Calculated properties

Experimentally, AgF (Fm-3m) has a volume of 14.89 Å³/atom (diffraction). At the SCAN level, rock-salt AgF (space group Fm-3m) shows an average volume per atom of 14.9 Å³ per atom. According to vdW-DF-cx, HfN (space group P63mc) has a N(EF) of 0.714 states/eV per atom and a structural energy difference relative to the P63/mmc form of 530.9 meV per atom. At the LAK level, MoW2O9 (space group Cmmm) (remark: doubtful) shows an effective mass of electrons of 0.29 m_0. According to REBO (force field), a sheet of MoS2 (-1% uniaxial strain along a shortest lattice vector) has an energy difference ΔE with respect to the unstrained lattice of 1.285 meV per atom and a uniaxial membrane stress (negative in compression) of -1.425 N/m. At the DFT (PBE) level, MnMgO2 (space group Cm) (in the MgCoO2 lattice) shows a largest on-site spin moment of 4.162 Bohr magnetons. At the r2SCAN0 level, Li4PCl (space group R-3m) shows a calculated min. direct gap of 2.393 eV. According to DFT (PBEsol), Al5Rh (space group Amm2) (+3% axial strain along [010] at fixed cross-section) has an average nearest-neighbor distance of 2.669 Å, a distance from aluminum to the closest atom in its first coordination shell of 2.612 Å and a d_max from Al to its first coordination shell of 3.052 Å. At the r2SCAN meta-GGA level, a two-dimensional structure of tungsten disulphide shows an E_vac − E_CBM of 4.02 eV. At the DFT (PBE) level, Al4Ga2Cr6Zr (space group Immm) shows a lattice parameter along the a axis of 5.014 Å, a b-axis length of 8.578 Å and a unit cell dimension c of 8.721 Å. At the DFT (PBEsol) level, NaGa4 (space group I4/mmm) (-2.4% biaxial strain in the (001) plane) shows a lowest optical phonon frequency at Γ (imaginary shown as negative) of 64.87 1/cm. At the DFT-LDA level, Cu2TaYSi4 (space group P4mm) (remark: doubtful: it includes the strain energy of another functional's geometry) shows an enthalpy of formation of -0.44 eV atom⁻¹. In the lab, Cu2ZnSnSe4 (I-4) shows a formation enthalpy of -391.91 kJ/mol (298 K, calorimetry from elements). At the DFT (PBE) level, kesterite CZTSe (space group I-4) shows an enthalpy of formation of -0.40 eV atom⁻¹.